| Crystal | Symmetry | Case | Functional | Remark | Result | experiment |
|---|---|---|---|---|---|---|
| Rh₂NiSn | Fm3̄m, no. 225 | - | DFT (PBEsol) | - | net moment 0.2 μB/atom | saturation moment per atom 0.15 μB (L2_1 Heusler, 4.2 K, in 66 kOe field) |
| orthorhombic NiSe₂ | - | - | hybrid DFT (HSE06) | doubtful: it includes the strain energy of another functional's geometry | energy of formation -0.2 eV/atom | NiSe2 (Pa-3): formation enthalpy -0.3762 eV/atom (298 K, quoted from Gmelin's Handbook of Inorganic Chemistry) |
| HfZrGe₂As₂ | P4mm, no. 99 | Sb_As center (5-fold site), 1/8 substitution | PET-OMat-S (machine-learned potential) | - | substitution energy 0.7 eV | - |
| Mg₄La₂AuAg | Amm2, no. 38 | Sn_Mg center (next to 2 Ag, 1 Au, 5 La and 4 Mg), 1/16 substitution | DFT (r2SCAN) | - | substitution energy -0.6 eV | - |
| Na₄CdAs₂(112̄0) | R3̄m, no. 166 | t_film = 10.2 Å | DFT (r2SCAN) | - | electron affinity 2.9 eV | - |
| Ti5In | Amm2 | (010) surface, 4.4 Å film | DFT-LDA | - | calculated band gap 0.0 eV | - |
| MgIn₂(101̄0) | P6̄2m, no. 189 | t_film = 9.7 Å | DFT (PBEsol) | - | surface energy 0.6 J/m2 | - |
| Zn5S3Se2 | Imm2 | (010) surface, 9.7 Å film | DFT (r2SCAN) | - | electron affinity 3.5 eV | - |
| MnIr₂Al₃(110) | P4/mmm, no. 123 | t_film = 8.3 Å | hybrid DFT (HSE06) | doubtful: it includes the strain energy of another functional's geometry | surface energy 1.8 J/m2 | - |
| ScZr₃Cu₄ | P4/mmm, no. 123 | - | DFT (PBEsol) | - | bulk modulus 120 GPa | - |
| Mg₆In₂Ga | Immm, no. 71 | - | DFT (r2SCAN) | - | volume 22 Å³/atom | - |
| Cs₃KSc₄Te₈ | Imm2, no. 44 | - | PET-OMat-S (machine-learned potential) | - | bulk modulus 29 GPa | - |
| RbLaTl₂I₆ | R3, no. 146 | Cd_Tl center (site 1 of 2), 1/6 substitution | PBEsol+D3(BJ) | doubtful: it includes the strain energy of another functional's geometry | substitution energy 1.4 eV | - |
| GeS₂ | Fdd2, no. 43 | Te_Ge center (site 2 of 2), 1/12 substitution | DFT (PBEsol) | - | substitution energy 2.0 eV | - |
| Mg₂Zn₃SSe₄ | R3m, no. 160 | V_S⁰ center, 40 atoms per supercell | DD-r2SCANH | - | calculated widest gap near the Fermi level 2.861 eV; calculated gap between filled and empty levels 2.861 eV | - |
| Pt₃Au | Pmmm, no. 47 | V_Pt⁰ center (next to 4 Au and 8 Pt), 32 atoms per supercell | DFT (PBEsol) | - | density of states within about 0.4 eV of the Fermi level 1.253 states/eV per atom | - |